Calculated properties

We ran GGA-PBE on FeCoPt2Pd2Ni2 [Pmmm] (1 + 1 superlattice) and found that its magnetic moment is 1.04 μB per atom.
We ran LDA on ZnAgCo₂ [C2/m, monoclinic] and found that its magnetic moment is 0.64 μB per atom.
When Fe2Ni2Co [P4/n] (2 + 2 superlattice) is calculated with GGA-PBEsol, the magnetic moment is 1.61 μB per atom.
When L12 FeNi₃ is calculated with revPBE, the magnetic moment is 1.21 μB per atom. Experimentally, it has a saturation moment per atom of 1.22 μB (single crystal, 300 K, atomically ordered, volume magnetization).
We ran r²SCAN on Fe₄Sb₂TeSe [P-6m2, hexagonal] ((1+1) SL) and found that its magnetic moment is 0.99 μB per atom.
We ran LDA on Cr₄CN₃ [Cmmm, orthorhombic] (remark: not the ground state) and found that its magnetic moment is 0.69 μB per atom.
When NiPt₂Fe [P4/mmm, tetragonal] is calculated with GGA-PBE, the magnetic moment is 1.19 μB per atom.
We ran PW91 on Heusler MnCo₂Sb and found that its magnetic moment is 1.50 μB per atom.
When PtCo₂Ir [C2/m, monoclinic] is calculated with LDA, the magnetic moment is 0.88 μB per atom.
We ran GGA-PBEsol on Co3Ge2 [P-6m2] and found that its magnetic moment is 0.37 μB per atom.
When Zn₂Al₂Ni₃Mn [P4mm, tetragonal] ((2+2) SL) is calculated with GGA-PBEsol, the magnetic moment is 0.30 μB per atom.
When a nanosheet of CrPI (bilayer, parallel stacking, P over Cr) is calculated with rSCAN, the magnetic moment is 0.67 μB per atom.
We ran HSE on Mn₂S₂TeSe [Pm, monoclinic] ((1+1) SL) and found that its magnetic moment is 1.06 μB per atom.
When AuTi [P-6m2, hexagonal] ((1+1) SL) is calculated with GGA-PBE, the magnetic moment is 0.40 μB per atom.
When a nanosheet of CrPCl (180°-twisted bilayer, P-on-P stacking) is calculated with rev-vdW-DF2, the magnetic moment is 0.67 μB per atom.
We ran GGA-PBEsol on HgZnMn₆CN [P4mm, tetragonal] ((1+1) SL) and found that its magnetic moment is 1.45 μB per atom.
We ran revPBE on FeB [Pnma] and found that its magnetic moment is 0.60 μB per atom. In the lab, it shows a saturation moment per atom of 0.56 μB (FeB type, bulk magnetic measurements).
When LaGdPt2Bi2 [P-4m2] (1 + 1 superlattice) is calculated with r²SCAN, the magnetic moment is 1.17 μB per atom.
We ran LDA on CrFeC2 [P-6m2] and found that its magnetic moment is 0.48 μB per atom.
When PtFeNi₆ [Fm-3m, cubic] ((1+1) SL) is calculated with SCAN, the magnetic moment is 1.02 μB per atom.
We ran GGA-PBE on NiCoFeMn [Pmmn, orthorhombic] ((1+1) SL) and found that its magnetic moment is 1.91 μB per atom. As measured, NiCoFeMn (fcc, Fm-3m) has a saturation moment per atom of 0.19 μB (as-cast, not at 0 K).
When GdPtBi [F-43m] is calculated with HSEsol, the magnetic moment is 2.34 μB per atom. Measurements on it find a saturation moment per atom of 2.167 μB (single crystal, in a saturating field, 1.4 K, high-field magnetisation).
When FeCrCN [P3m1, trigonal] ((1+1) SL) is calculated with BLYP, the magnetic moment is 0.60 μB per atom.
When CoPdPtNi2 [Pc] (2 + 2 superlattice) is calculated with GGA-PBE, the magnetic moment is 0.74 μB per atom.
When RuFeSiP [Pm, monoclinic] ((2+2) SL) is calculated with GGA-PBEsol, the magnetic moment is 0.12 μB per atom.
We ran LDA on VMoS₂Se₂ [P3m1, trigonal] and found that its magnetic moment is 0.05 μB per atom.
We ran HSE on CrMnN₂F₂ [Cmmm, orthorhombic] ((1+1) SL) and found that its magnetic moment is 0.83 μB per atom.
We ran GGA-PBEsol on CoMnAs₄ [P2/m, monoclinic] and found that its magnetic moment is 0.14 μB per atom.
We ran GGA-PBEsol on PtNiCo₂Si₄ [Pmm2, orthorhombic] ((2+2) SL) and found that its magnetic moment is 0.07 μB per atom.
When NiCoCrTiSb₂ [R3m, rhombohedral] ((1+1) SL) is calculated with LDA, the magnetic moment is 0.50 μB per atom.
When NiPtCo [P3m1, trigonal] is calculated with PW91, the magnetic moment is 0.93 μB per atom.
When a nanosheet of Bi₂MnTe₄ (bilayer, parallel stacking, Te over Bi) is calculated with r²SCAN+rVV10, the magnetic moment is 0.71 μB per atom.